Simulation summary

W4Cr3 (R-3m)
functional: PBEsol
bulk elastic modulus: 295 GPa

monoclinic Mg₆Cd₂Zn₄Te₃Se₉ (Pm, no. 6), in the unit cell of Mg₆Cd₂Zn₄Te₃S₉
functional: HSE06
calculated E_g: 1.25 eV

monoclinic Cd₃Y₄Fe₂ (P2/m, no. 10), spin-polarized, FM
functional: SCAN+rVV10
electronic density of states near the Fermi level (within about 0.4 eV): 0.676 states/eV per atom
spin polarization around the Fermi energy: -10.70 %
maximum site-projected spin moment: 2.095 μ_B

orthorhombic In₃GaAl₂Sb₆ (C222, no. 21)
functional: evGW@r2SCAN
calculated E_g: 1.01 eV

cubic Ca₂ScAuS₆ (Fm3̄m, no. 225)
functional: LDA
electronic density of states near the Fermi level (within about 0.2 eV): 0.590 states/eV per atom

TiC (P63/mmc), at 2 GPa
functional: PET-OMAD-S (machine-learned potential)
atomic volume: 10.4 Å3/atom
experiment: TiC (Fm-3m) at ambient pressure: volume = 10.13 Å³/atom (diffraction)

rhombohedral Zr₂WTi₂C₅ (R3m, no. 160), +1% [0001] uniaxial strain
functional: AM05
calculated E_g: 0.00 eV

tetragonal Y₂CoNi (P4/mmm, no. 123)
functional: r²SCAN
elastic constant C12: 45.05 GPa
elastic constant C13: 41.32 GPa
elastic constant C33: 155.4 GPa
elastic constant C44: 38.58 GPa
maximum site-projected spin moment: 1.401 μ_B
Poisson's ratio (Voigt–Reuss–Hill average): 0.260